Simulation summary

According to r2SCAN meta-GGA, Mg2SnSiO6 in R3 has a cell parameter a of 5.028 angstrom and a unit-cell parameter c of 13.63 angstrom. At the GGA-PBEsol level, Y2ScInN4 in I-4m2 shows a cell parameter a of 4.740 angstrom and a unit-cell parameter c of 9.373 angstrom. At the GGA-PBEsol level, CaMgSi in Pnma shows a cell parameter a of 7.391 angstrom, a unit-cell edge length b of 4.406 angstrom, a unit-cell parameter c of 8.226 angstrom, a density ρ of 2.293 g/cm^3, an average distance from each atom to its closest neighbor of 2.838 angstrom and a shortest interatomic distance of 2.724 angstrom. In experiments on CaMgSi (Pnma), a = 7.482, b = 4.432, c = 8.313 Å (on the paper's own axes). At the r2SCAN meta-GGA level, NbWC2 in P-6m2 shows a cell parameter a of 3.117 angstrom and a unit-cell parameter c of 10.47 angstrom.